{"compound": "CdIn3AsSe4", "space_group": "R3m", "method": "HSEsol", "calculated E_g^dir [eV]": 1.69, "density [g/cm³]": 5.16, "energy above the convex hull of competing phases [meV/atom]": 13}
{"compound": "TlBiS2", "space_group": "R-3m", "method": "HSE06 hybrid DFT", "calculated E_g^dir [eV]": 0.83, "experiment": "band gap 0.4 eV"}
{"compound": "PbBiCuSnSe4", "space_group": "R3m", "method": "r²SCANh", "calculated E_g^dir [eV]": 0.51, "density [g/cm³]": 7.20, "energy above the convex hull of competing phases [meV/atom]": 37}
{"compound": "CaMnAlF7", "space_group": "P2/m", "method": "DFT (PBEsol)", "calculated E_g^dir [eV]": 2.61}
{"compound": "ZnBe4Se5", "space_group": "R3m", "method": "HSE06 hybrid DFT", "calculated E_g^dir [eV]": 4.06}
{"compound": "Cu2MgO4", "space_group": "I41/amd", "method": "r²SCAN+U", "calculated E_g^dir [eV]": 1.28}
{"compound": "molybdenum trioxide", "space_group": "Pbcn", "method": "HSE06 hybrid DFT", "calculated E_g^dir [eV]": 2.69, "density [g/cm³]": 4.24, "experiment": "MoO3 (Pnma): density 4.696 g/cm³ (299 K); MoO3 (orthorhombic alpha-MoO3, Pnma): smallest direct gap 3.2 eV (nanostructure, diffuse reflectance spectroscopy)"}
{"compound": "Ge4SiTe5", "space_group": "R3m", "method": "HSE06 hybrid DFT", "calculated E_g^dir [eV]": 0.84}